hybrid DFT (HSE06) predicts that Ga4NbZr in F-43m has a volume of 16.2 Å³ per atom.

DFT (r2SCAN) gives Al4PAs3 in R3m (+1% biaxial strain in the (0001) plane) a volume of 22.6 Å³ per atom.

N12 gives Sn2Rh in Fm-3m (remark: without LO-TO splitting) a highest zone-center phonon of 164 cm⁻¹.

MACE-MPA-0 (machine-learned potential) predicts that ZrLa2MgO6 in R-3 has a formation energy of -3.42 eV per atom.

vdW-DF3-opt1 gives Cd2SeTe in Pmmn a calculated band gap of 0.00 eV.

MACE-MPA-0 (machine-learned potential) predicts that sodium iodate in Pmn21 (remark: doubtful: it relaxed to a cell whose proportions differ from the given one's by over 8%) has a volume of 19.7 Å³ per atom. Experiment gives NaIO3 (Pna21) a volume of 14.94 Å³/atom (diffraction).

DFT (r2SCAN) predicts that SnCu5 in P2/m (remark: doubtful: two programs disagree under PBEsol) has a lattice constant c of 5.541 Å.

DFT (r2SCAN) gives Sn2SiGe5 in Cm (+3% biaxial strain in the (001) plane) a lattice constant a of 14.13 Å, a lattice constant b of 4.270 Å, a lattice constant c of 7.095 Å, a density of 4.969 g/cm³, a mean distance to the nearest neighbour of 2.515 Å and a shortest distance from Sn to its first shell of neighbours of 2.646 Å.

DFT (r2SCAN) gives ZrMnCu2S4 in Fmm2 a bulk modulus of 74 GPa.

DFT (r2SCAN) gives Cs2TiBr5I in I4mm (+0.5% biaxial strain in the (110) plane) a calculated smallest direct gap of 1.450 eV.

r2SCAN+SOC predicts that NbScP2 in R-3m (on the lattice of ScZrP2) has a density of states within about 0.2 eV of the Fermi level of 0.417 states/eV per atom and a mean Fermi velocity of 4.553 10⁵ m/s.

vdW-DF3-opt2 predicts that Mo5Sc in C2/m (+1.5% biaxial strain in the (001) plane) has a calculated band gap of 0.00 eV.

hybrid DFT (HSE06) predicts that ZnCa3 in Pm-3m (on the lattice of Ca3Mg) has a density of states within about 0.2 eV of the Fermi level of 0.817 states/eV per atom.

DD-r2SCANH gives Mg3ZnO4 in Cmmm a calculated smallest direct gap of 6.878 eV.

GFN1-xTB (tight binding) gives Ga2PAs in P3m1 (-1% biaxial strain in the (0001) plane) a volume of 22.8 Å³ per atom.

DFT-PBEsol gives WV in Fd-3m (remark: without LO-TO splitting) a highest zone-center phonon of 292 cm⁻¹.

r2SCAN+SOC gives Ga3AlCa in I-4m2 a density of states within about 0.2 eV of the Fermi level of 0.228 states/eV per atom.

GFN1-xTB (tight binding) predicts that Sn2GeSi in P3m1 (+1.5% biaxial strain in the (11-20) plane) has a volume of 27.9 Å³ per atom.

DFT (r2SCAN) predicts that Ga3CoLa in I4mm (on the lattice of LaCoSi3) has a mean distance to the nearest neighbour of 2.448 Å and a mean distance from the Ga site to its first shell of neighbours of 2.313 Å.

DFT-PBEsol gives Cd2Ge2As3P in C2 a formation energy of -0.06 eV per atom.

DFT (r2SCAN) predicts that ScGe2NbO8 in I-4m2 has a volume of 11.2 Å³ per atom.

MACE-MPA-0 (machine-learned potential) predicts that Ga2AgAu2Y in P-3m1 has a shear modulus (Hill average) of 26.46 GPa, a Young's modulus (Hill average) of 71.87 GPa, an elastic constant C11 of 148.6 GPa, an elastic constant C12 of 83.16 GPa, an elastic constant C13 of 57.61 GPa and an elastic constant C33 of 97.24 GPa.

DFT (r2SCAN) predicts that Y2S2Se in Immm (+2.25% shear strain between [010] and [100]) has a calculated smallest direct gap of 2.625 eV.

evGW0@r2SCAN gives Cd3MgTe4 in P3m1 a calculated smallest direct gap of 2.125 eV.